Computed values

Ag₂GaAl₆ (1 0 0) (C2/m), 12.7 Å thin film / r²SCAN-L (remark: doubtful: it includes the strain energy of another functional's geometry) / surface energy σ: 0.92 J m-2
BaIr₂Sn₂ (Cmme), Ni substituting for Ir (4-fold site), 1-in-12 replacement / DFT-r2SCAN / DOS near EF (about ±0.4 eV): 0.610 states/eV per atom
CdHg₂Zn₂Te₅ (Cm), neutral Te monovacancy (site 4 of 5), relative to the pure elements, supercell of 30 atoms / DFT (LDA) (remark: doubtful: it includes the strain energy of another functional's geometry) / formation energy: 2.04 eV
AgInSe₂O₈ (C2/m) / MACE-MPA-0 (machine-learned potential) / heat of formation: -0.94 eV per atom
Hf₂ZrSnS₈ (C2/m) / PET-MAD-S 1.6+D3(BJ) (machine-learned potential) / Hill-averaged shear modulus GH: 22.85 GPa / polycrystalline Young's modulus (Hill): 56.66 GPa / νH: 0.240
BaMoO₃ (P6₃/mmc) / DFT-r2SCAN / DOS near EF (about ±0.4 eV): 0.368 states/eV per atom
LiUO₃ (112̄0) (R3c), 5.4 Å thin film / DFT-r2SCAN / ionization potential (IP): 4.17 eV
TaWMo₃N₅ (P3m1), Cr substituting for W, 1-in-4 replacement / DFT-r2SCAN / DOS near EF (about ±0.4 eV): 0.465 states/eV per atom / spin polarisation in the vicinity of the Fermi level: 3.69 % / maximum site-projected spin moment: 2.513 Bohr magnetons
hexagonal beta-CuCNS / M05-2X / calculated largest energy gap near the Fermi level: 6.131 eV / calculated energy separation between the highest filled and lowest empty states: 6.131 eV [measured: band gap = 3.6 eV]
NiTe (nickel(II) telluride) (R3m), (112̄0) face, 15.5 Å thin film / DFT-PBEsol / vacuum work function: 4.64 eV
InGa2As3 (P-4m2), neutral In-on-Ga antisite (site 2 of 3), 24-atom cell, from the pure elements / r²SCAN+D3(BJ)+SOC (remark: doubtful: it includes the strain energy of another functional's geometry) / formation energy: 0.16 eV
TaW2Mo2Si10 (I4/mmm), Sb substituting for Si (next to 1 Mo, 5 Si and 4 W), 2.5% Sb / DFT-r2SCAN / cell parameter a: 3.231 angstrom / lattice constant c: 39.54 angstrom / mean distance between the dopant and its 10 nearest neighbours: 2.710 angstrom / change in average atomic volume: 1.185 %
Zr₄CuSe₄S₄ (0 0 1) (F4̄3m), 15.6 Å thin film / DFT-PBEsol / calculated band gap: 0.00 eV
HgZn7SeTe7 (Pm), Bi substituting for Te (site 3 of 7), 1 in 14 / DFT (LDA) (remark: doubtful) / total spin moment per cell: 0.321 Bohr magnetons / maximum site-projected spin moment: 0.103 Bohr magnetons
Ti₃Zn₂Ga (1 1 0) (P4/mmm), 5.9 Å thin film / DFT-r2SCAN / surface energy σ: 1.78 J m-2
Rb₂IrO₂F₄ (C2/m) / DFT (LDA) / net spin moment: 0.11 μB per atom
RbLi₂Br₂Cl (Imm2) / DFT-HSE06 / V/N: 26.4 A^3/atom
Hf8CN5 (Cm), neutral O interstitial, 28-atom cell / HISS / DOS near EF (about ±0.4 eV): 0.324 states/eV per atom
Sc₄Zr (1 1 0) (I4/m), 10.1 Å thin film / DFT-PBEsol / vacuum work function: 3.04 eV
Ti₃MoGa₂ (P4/mmm), In substituting for Ga, 1-in-8 replacement / r²SCAN+SOC / DOS near EF (about ±0.4 eV): 0.645 states/eV per atom
MnAu₅Cu₆ (0 0 1) (Immm), 17.8 Å thin film / DFT-HSE06 / net spin moment: 0.38 μB per atom
La₂Cu₄AlSn₃ (P4̄m2), neutral Al on the La site, relative to the pure elements, supercell of 30 atoms / optB88-vdW (remark: doubtful: it includes the strain energy of another functional's geometry) / formation energy: 3.80 eV
Ir₈Rh₂Co (0 0 1) (C2/m), 5.8 Å thin film / DFT-PBEsol / surface energy σ: 3.34 J m-2
TiTaO4 (P2/c), (010) surface, 11.3 Å film / DFT-PBEsol / surface energy σ: 1.40 J m-2